First-principles data

H2 Na4 O3 [C2/m] was studied in r2SCAN+rVV10, where its calculated band gap Eg equals 1.9 eV.
Within hybrid DFT (HSE06), Li1 Lu1 O8 W2 [I-4] is found to have a calculated band gap Eg of 5.2 eV.
Within hybrid DFT (HSE06), Be2 H5 K1 [P6mm] is found to have a calculated band gap Eg of 4.6 eV.
vanadyl molybdate (VMoO5) [P4/nmm] was studied in DFT (PBE), where its calculated band gap Eg equals 0.7 eV. In the lab, VMoO5 (P4/n) shows an optical gap of 0.9 eV (direct allowed plot, lower of two edges, photoacoustic spectroscopy).
Pt1 Si1 Ti1 [F-43m] was studied in hybrid DFT (HSE06), where its calculated band gap Eg equals 1.7 eV.
BaAl2H8 [R-3m] was studied in hybrid DFT (HSE06), where its calculated band gap Eg equals 4.8 eV.
beryllium perrhenate (BeRe2O8) [P-3m1] was studied in hybrid DFT (HSE06), where its calculated band gap Eg equals 5.2 eV.
Within DFT (r2SCAN), BaTi2Rh4Ge2 [P4/mmm] is found to have a calculated band gap Eg of 0.0 eV.
Within DFT (r2SCAN), Cu2 I1 O6 [P2_12_12] is found to have a calculated band gap Eg of 0.0 eV.
Within hybrid DFT (HSE06), I1 Nb1 Se1 [F-43m] is found to have a calculated band gap Eg of 1.0 eV.
Within hybrid DFT (HSE06), O4 Rh1 Ta1 [Cmmm] is found to have a calculated band gap Eg of 1.2 eV.
BaSr2TiS5 [I4/mcm] was studied in hybrid DFT (HSE06), where its calculated band gap Eg equals 2.0 eV.
Within DD-RSH-CAM with spin-orbit coupling, lead indium tantalate (Pb2InTaO6) [Fm-3m] is found to have a calculated band gap Eg of 3.8 eV.
Within DD-r2SCANH with spin-orbit coupling, Cu1 Hg1 P1 S4 [Pna2_1] is found to have a calculated band gap Eg of 2.3 eV.
Au2 Rb1 S4 Tl1 [P4/mnc] was studied in hybrid DFT (HSE06), where its calculated band gap Eg equals 1.6 eV.
Cs3CdH5 [I4/mcm] was studied in hybrid DFT (HSE06), where its calculated band gap Eg equals 3.6 eV.
HfVAl [R-3m] (no spin) was studied in DFT (r2SCAN), where its calculated band gap Eg equals 0.0 eV.
Within hybrid DFT (HSE06), calcium heptafluorotantalate (CaTaF7) [Pmmn] is found to have a calculated band gap Eg of 7.8 eV.
Within HSEsol, germanium tetrachloride (GeCl4) [P2_1/c] is found to have a calculated band gap Eg of 5.8 eV.
barium monoferrite (BaFe2O4) [P6_322] was studied in hybrid DFT (HSE06), where its calculated band gap Eg equals 4.6 eV.
Within hybrid DFT (HSE06), gallium tantalate (GaTaO4) [P2_1] is found to have a calculated band gap Eg of 4.7 eV. In experiments on GaTaO4 (P2/c), the band gap is 4.61 eV (powder, diffuse reflectance).
NaCaY2F9 [P63] was studied in DD-RSH-CAM with spin-orbit coupling, where its calculated band gap Eg equals 14.0 eV.
Within hybrid DFT (HSE06), PtRuSiS3 [P21] is found to have a calculated band gap Eg of 0.8 eV.
Within hybrid DFT (HSE06), Br6 Mg1 Ni1 [Pnn2] is found to have a calculated band gap Eg of 1.2 eV.
Na3VO4·3H2O [R3] was studied in r2SCAN+U+rVV10, where its calculated band gap Eg equals 4.5 eV.
Ge1 La1 N1 O2 [P2_12_12_1] was studied in DFT (PBE), where its calculated band gap Eg equals 3.3 eV.
Cd1 F5 Tl3 [C2/m] was studied in hybrid DFT (HSE06), where its calculated band gap Eg equals 3.6 eV.
Within DFT (r2SCAN), Li2BaSn [Fm-3m] is found to have a calculated band gap Eg of 0.0 eV.
Within DFT (r2SCAN), As3 Cd4 Nd2 Sb2 [R-3m] (remark: 4f levels left out) is found to have a calculated band gap Eg of 0.0 eV.
tavorite-type basic ferric sulfate was studied in hybrid DFT (HSE06), where its calculated band gap Eg equals 3.9 eV.
Within hybrid DFT (HSE06), B5 Li3 Na2 O10 [P2_1/c] is found to have a calculated band gap Eg of 7.1 eV.
elpasolite Cs2KInF6 was studied in PBE0, where its calculated band gap Eg equals 8.5 eV.